Simulation summary

DFT (PBE) predicts that a sheet of HfSSe in P3m1 (1 layer) (remark: doubtful: it includes the strain energy of another functional's geometry) has an E_form of -1.48 eV atom⁻¹.
DFT (PBEsol) predicts that LiOs2AgO6 in R32, no. 155 has a lattice parameter along the a axis of 5.282 Å and a cell parameter along the c axis of 13.11 Å.
DFT-LDA predicts that ordered CaTe0.25Se0.75 in Pm-3m, no. 221 has an E_form of -2.00 eV atom⁻¹.
DFT (PBE) predicts that Pd12InPb3 in Im-3m (remark: doubtful) has a D(E) averaged from about 0.4 eV below to about 0.4 eV above EF of 0.421 states/eV per atom.
DFT (PBEsol) gives a (100)-oriented surface of ordered Zr0.5Hf0.5Se2 in I-4m2, no. 119 (7.9 Å film) an electron affinity of 5.08 eV.
r2SCAN meta-GGA predicts that the (110) surface of zinc-blende InP in F-43m (10.4 Å film) has a calculated minimum direct band gap of 1.464 eV. Measurements on bulk InP (F-43m) find a band gap of 1.35 eV (300 K).
DFT (PBEsol) predicts that a (11-20)-oriented surface of rosiaite-type PbSb2O6 (10.8 Å film) has an ionization potential of 7.25 eV.
HSE06 hybrid DFT gives a (110)-oriented surface of NaCl-type NaBr (4.2 Å film) a calculated band gap of 5.03 eV. Experiment gives bulk NaBr (Fm-3m) a band gap of 7.1 eV.